formula  symmetry  case  experiment  theory  remark  result
CsDyZnTe3  Cmcm  on the r2SCAN+rVV10 structure  band gap 2.12 eV (orthorhombic, approximate)  HISS  4f levels left out  calculated electronic band gap 2.32 eV
eulytite-type Bi4Ge3O12  -  -  refractive index 2.15 (mean index)  HSE06+D3  of the electrons alone, at long wavelengths  refractive index n 1.99; n_max − n_min 0.000
V6O13  C2/m  -  -  PBE0  -  local spin moment on V 0.83 μ_B; local spin moment on O 0.24 μ_B
tausonite (SrTiO3)  -  -  smallest direct gap 3.75 eV (perovskite, ellipsometry)  BEEF-vdW  -  calculated minimum direct energy gap 2.21 eV
rock-salt RbH  Fm-3m  -  volume 27.50 Å³/atom (diffraction)  AM05  -  cell volume per atom 27.4 A^3/atom
SmCrO3  Pnma  -  SmCrO3 (Pm-3m): volume 11.50 Å³/atom (diffraction)  r2SCAN+rVV10  -  cell volume per atom 11.2 A^3/atom
tetragonal Cu3SbSe4  I-42m  -  shear modulus 19 GPa (298 K), Young's modulus 53 GPa (298 K), Poisson's ratio 0.3 (polycrystal, 96.6% dense, 295 K, from measured sound velocities)  rVV10  -  modulus of elasticity in shear (isotropic) 18.0 GPa; Young's modulus (isotropic average) 49.0 GPa; ν_iso 0.361; elastic constant C11 74.5 GPa; elastic constant C12 51.2 GPa; elastic constant C13 50.8 GPa
monoclinic LiCrGe2O6  P21/c  -  -  DFT (PBE)  -  modulus of elasticity in shear (isotropic) 55.2 GPa; Young's modulus (isotropic average) 139 GPa; ν_iso 0.259; elastic constant C11 182 GPa; elastic constant C12 77.5 GPa; elastic constant C13 62.8 GPa
hexagonal Laves phase ZrAl2  -  -  formation enthalpy -168.9 kJ/mol (C14 Laves, MgZn2 type (hP12), 298 K, solution calorimetry in liquid Al)  HSE06 hybrid DFT  -  E_form -0.62 eV/atom
mullite-type Bi2Ga4O9  -  -  band gap 2.75 eV (powder)  r2SCAN0  -  calculated minimum direct energy gap 5.40 eV
orthorhombic CrB  -  -  a = 2.967, b = 7.868, c = 2.931 Å (Guinier-Hägg X-ray diffraction, on the paper's own axes)  r2SCAN+D3  -  unit-cell edge length a 2.892 Å; b-axis length 7.783 Å; c lattice constant 2.900 Å
chalcopyrite CdSiP2  -  -  -  PBE0  -  modulus of elasticity in shear (isotropic) 43.9 GPa; Young's modulus (isotropic average) 112 GPa; ν_iso 0.278; elastic constant C11 130 GPa; elastic constant C12 59.6 GPa; elastic constant C13 67.1 GPa